Task: estimate the r2SCAN result for KYb(CO₃)₂ (space group #15) (remark: the magnetic order is undecided).
Answer: magnetization M 0.10 μ_B/atom

Task: estimate the r2SCAN+U result for NiCoCl₄ (space group #74).
Answer: magnetization M 0.83 μ_B/atom

Task: estimate the DD-r2SCANH with spin-orbit coupling result for scheelite-type potassium perrhenate.
Answer: calculated band gap 7.75 eV

Task: estimate the HISS result for half-Heusler TiPdSn.
Answer: HISS-predicted energy gap 0.68 eV and calculated excess of the smallest direct bandgap over the fundamental bandgap at the HISS level 1.03 eV

Task: estimate the PBE result for VMo₂N₂ (space group #139).
Answer: magnetization M 0.00 μ_B/atom

Q: What does r2SCAN give for pyrite-type lead dioxide?
A: The formation energy is -0.93 eV per atom.
As measured, PbO2 (tetragonal, P42/mnm) has a formation enthalpy of -277.4 kJ/mol (298 K).

Q: What does r2SCAN+U give for BeMnO₃ (space group #12)?
A: The crystal density is 4.40 g/cm³ and the E_compound − E_competing phases is 40 meV per atom.

Q: What does PBEsol+DMFT at 600 K give for PbMnO(BO₃) (space group #62)?
A: The magnetic-ion share of the DMFT DOS at the gap edge where that share is smaller (0 if gapless or if a wide band sets the gap) is 64 % and the site-averaged persistent magnetic moment μ_Mn in DMFT is 3.9 Bohr magnetons.

Task: estimate the r2SCAN result for Pb₄MnTe₅ (space group #166).
Answer: formation energy -0.48 eV per atom

Task: estimate the HSE06 result for Li3TaS4 (space group I-43m).
Answer: calculated band gap 2.95 eV

Q: What does r2SCAN give for LiAsSe2 (space group Pnma)?
A: The calculated min. direct gap is 1.43 eV.
In experiments on LiAsSe2 (Cc), the band gap is 1.11 eV (powder).

Q: What does PBE give for Cs₃CuF₆ (space group #225)?
A: The E_compound − E_competing phases is 2 meV per atom.

Task: estimate the r2SCAN result for U₂TaC₃ (space group #166).
Answer: formation energy -0.48 eV per atom

Task: estimate the r2SCAN result for SrMgN2 (space group P63/mmc).
Answer: magnetization M 0.00 μ_B/atom

Q: What does HSEsol give for B1 cadmium sulfide?
A: The magnetization M is 0.00 μ_B/atom.

Task: estimate the r2SCANh result for NaAgGa₂O₄ (space group #82).
Answer: formation energy -1.71 eV per atom

Task: estimate the PBE result for CaBe₂N₂ (space group #140).
Answer: mean atomic volume 10.7 Å^3/atom
Measurements on it find a volume of 10.64 Å³/atom (diffraction).

Q: What does r2SCAN+U give for Mn₅O₈ (space group #12)?
A: The calculated min. direct gap is 0.85 eV.

Q: What does r2SCAN+U+rVV10 give for Cs₃MnCl₅ (space group #140)?
A: The crystal density is 3.44 g/cm³ and the E_compound − E_competing phases is 18 meV per atom.
In the lab, it shows a density of 3.35 g/cm³ (Cs3CoCl5 type, directly measured).

Task: estimate the r2SCAN+U result for Li₂CrReO₆ (space group #146).
Answer: mean atomic volume 9.6 Å^3/atom

Task: estimate the r2SCAN result for Li5BC2 (space group R-3m).
Answer: formation energy -0.06 eV per atom

Task: estimate the HSE06 result for Cs₂AgSr₂I₅ (space group #123).
Answer: calculated min. direct gap 2.39 eV

Q: What does r2SCAN+rVV10 give for Ca2ThI6 (space group P-3m1)?
A: The magnetization M is 0.00 μ_B/atom.

Q: What does r2SCAN+D4 give for SiBr₂Cl (space group #12)?
A: The calculated min. direct gap is 4.74 eV.

Task: estimate the r2SCAN+U result for Co₂OF₃ (space group #74).
Answer: magnetization M 0.17 μ_B/atom

Task: estimate the r2SCAN result for Pd₅Be₂Tl (space group #123).
Answer: formation energy -0.45 eV per atom

Task: estimate the HSE06 result for BiCd₂O₂(AsO₄) (space group #36).
Answer: calculated min. direct gap 3.75 eV

Q: What does r2SCAN+rVV10 give for RbAuF₆ (space group #148)?
A: The modulus of rigidity is 12 GPa and the elastic modulus is 30 GPa.

Task: estimate the HSE06 result for Ba₃Cd₂O₃S₂ (space group #160).
Answer: calculated band gap 3.19 eV

Task: estimate the PBE result for Ca2CuSi3 (space group Pmma).
Answer: magnetization M 0.00 μ_B/atom

Q: What does HSE06 give for CuAu-ordered CuGaS2 (space group P-4m2)?
A: The calculated min. direct gap is 1.74 eV.
Experimentally, CuGaS2 (chalcopyrite, I-42d) has a band gap of 2.4 eV.

Task: estimate the r2SCAN result for SrCoZnIn₄ (space group #123).
Answer: magnetization M 0.00 μ_B/atom